Compound & Space group & Case & Functional & Remark & Result & measured \\
\hline
orthorhombic SnSi$_2$CGe$_2$ & Imm2 & +2% biaxial strain in the (001) plane & MACE-MPA-0 (machine-learned potential) & doubtful: it relaxed to a cell whose proportions differ from the given one's by over 8% & elastic strain energy 3.631 meV atom⁻¹; half-trace of the in-plane stress tensor (compression negative) 1.479 GPa & - \\
spinel ZnCr2S4 & Fd-3m & spins ferromagnetic & TASK & - & net spin moment 0.86 Bohr magnetons per atom & ZnCr2S4 (Fd-3m): saturation moment per atom = 0.8571 μB (single crystal, in a saturating field, 1.5 K, pulsed-field magnetisation) \\
Ti4Fe6CoGe6 & Im-3m & - & PBE & - & largest atomic spin magnetic moment 1.110 Bohr magnetons & - \\
cubic Mn$_3$Co$_4$AgO$_{12}$ & Im$\bar{3}$ & - & PBE+U & - & volume 9.9 A^3/atom & - \\